Computed values

F6 Sc1 Tl1 (R-3)
functional: SevenNet-0 (machine-learned potential)
remark: doubtful: it relaxed to a cell whose proportions differ from the given one's by over 8%
elastic stiffness coefficient c44: 43.40 GPa
Poisson's ratio (Voigt–Reuss–Hill average): 0.172
longitudinal acoustic velocity (polycrystalline average): 3.852 km/s
transverse wave speed cT in a polycrystalline solid: 2.425 km/s
elastic-constant Debye temperature TD: 301.8 K

Cl12 Cu2 Si1 Sn1 (P-1)
functional: PBEsol
formation enthalpy: -0.76 eV/atom

Cd2 O5 U1 (C2/c), biaxially strained by +3% in the (001) plane, cell otherwise fixed
functional: HSE06
calculated E_gap: 3.89 eV

As1 C1 Mo3 (Cmcm), +1% (001) biaxial strain
functional: r2SCAN+SOC
electronic density of states near the Fermi level (within about 0.2 eV): 0.739 states/eV per atom
E_strain: 2.744 meV per atom
average in-plane stress (tensile positive): 3.134 GPa

Mo1 O8 Ta2 (Cmm2), P = 10 GPa
functional: HSE06@PBE
calculated E_gap: 3.08 eV

C8H26Al2N4 (P-1)
functional: rVV10
remark: doubtful: the cell isn't fully relaxed
volume: 8.2 A^3/atom

Al1 Cu1 Se3 Zn1 (Cm)
functional: SG4
effective mass of electrons: 0.10 mₑ

AuIn2 (Fm-3m), +1.5% biaxial strain in the (110) plane
functional: LDA
electronic density of states near the Fermi level (within about 0.2 eV): 0.341 states/eV per atom
average band velocity magnitude at EF: 11.44 10⁵ m/s
E_strain: 2.546 meV per atom
average in-plane stress (tensile positive): 1.481 GPa

BaHgSn (P63/mmc)
functional: SCAN
remark: doubtful: it includes the strain energy of another functional's geometry
formation enthalpy: -0.77 eV/atom

Ba1 Ir1 O6 Si1 (P312)
functional: optB88-vdW
electronic density of states near the Fermi level (within about 0.2 eV): 0.670 states/eV per atom
degree of spin polarisation around EF: 28.32 %
largest on-site spin moment: 0.559 Bohr magnetons

RbYIn2Br6 (R3), -0.8% biaxial strain in the (10-10) plane
functional: HSE06
calculated smallest valence-to-conduction band gap at the same k-point: 4.248 eV

GeO2 (C2/m)
functional: GW (G₀W₀@r2SCAN)
calculated E_gap: 4.71 eV
lab value: GeO2 (amorphous): optical gap 5.6 eV (absorption edge, fused glass)

Ir2Co2PdAl5 (C2/m)
functional: r²SCAN
total magnetic moment per atom: 0.18 μ_B/atom

Co3 Fe1 Ni4 (Immm), -0.8% (100) biaxial strain
functional: EAM (force field)
E_strain: 0.744 meV per atom
average in-plane stress (tensile positive): -1.393 GPa

O15 Sr1 V10 (Cmce)
functional: PBEsol
volume: 9.7 A^3/atom
lab value: volume 10.29 Å³/atom (diffraction)

Au1 Cs5 O2 S1 (P4/mmm)
functional: PBEsol
elastic stiffness coefficient c33: 56.17 GPa
elastic stiffness coefficient c44: 4.66 GPa
median energy of optical transitions: 6.062 eV
Poisson's ratio (Voigt–Reuss–Hill average): 0.342
longitudinal acoustic velocity (polycrystalline average): 2.640 km/s
transverse wave speed cT in a polycrystalline solid: 1.295 km/s

In2CS (I-42d)
functional: MS2
calculated smallest valence-to-conduction band gap at the same k-point: 0.788 eV

Cu1 Ge2 Mn5 (Amm2), uniaxial [010] strain of -1%
functional: HSE06
total magnetic moment per atom: 2.49 μ_B/atom

C3H9Br2IS (C2/c)
functional: HSE06
volume: 17.3 A^3/atom
lab value: volume 15.46 Å³/atom (293 K, diffraction)

Be2 S1 Te3 Zn2 (R3m), applied [11-20]–[0001] shear of +1.12%
functional: PBEsol
calculated E_gap: 0.72 eV

B2 Ca1 Fe2 (I4/mmm)
functional: SevenNet-l3i5 (machine-learned potential)
compression modulus: 78 GPa

Al1 Mn2 Pd3 (P4mm), moments aligned ferromagnetically
functional: MS-PBEl
remark: doubtful: it includes the strain energy of another functional's geometry
formation enthalpy: -0.48 eV/atom

Co4SSe3 (Pmn21)
functional: PBEsol
volume: 15.1 A^3/atom

PtCo2Ni9 (P4/mmm), at 4 GPa
functional: r²SCAN
compression modulus: 236 GPa

Ag2 Hg1 O4 Si1 (I-4)
functional: MACE-MPA-0 (machine-learned potential)
remark: without LO-TO splitting
top zone-centre optical mode: 751 cm⁻¹

Mg1 Se2 Zn1 (P3m1), +4.5% uniaxial deformation along [0001], cell otherwise fixed
functional: vdW-DF-C09
effective mass of electrons: 0.13 mₑ

Br6 Rb3 Sb1 (Fm-3m), P = 1.5 GPa
functional: HSE06@PBE
calculated E_gap: 3.55 eV

CsRb3P2I10 (Pmm2)
functional: PBEsol+D3
remark: doubtful: it includes the strain energy of another functional's geometry
formation enthalpy: -1.12 eV/atom

As1 Ca1 Pd1 (P-6m2)
functional: sX-LDA
electronic density of states near the Fermi level (within about 0.2 eV): 0.358 states/eV per atom
average band velocity magnitude at EF: 7.785 10⁵ m/s

Ba3 Hf1 P6 Zr2 (C2/m)
functional: BEEF-vdW
formation enthalpy: -1.16 eV/atom

Heusler NbCo2Al (Fm-3m), P = 8 GPa
functional: PBEsol
electronic density of states near the Fermi level (within about 0.2 eV): 0.433 states/eV per atom
average band velocity magnitude at EF: 2.815 10⁵ m/s
largest on-site spin moment: 0.967 Bohr magnetons
lab value: NbCo2Al (Fm-3m) at ambient pressure: ordered moment 0.67 μB (for Co)

Ta5WRu4 (P4/mmm)
functional: PBEsol
min. optical phonon freq. at Γ (imag. as negative): 48.29 cm⁻¹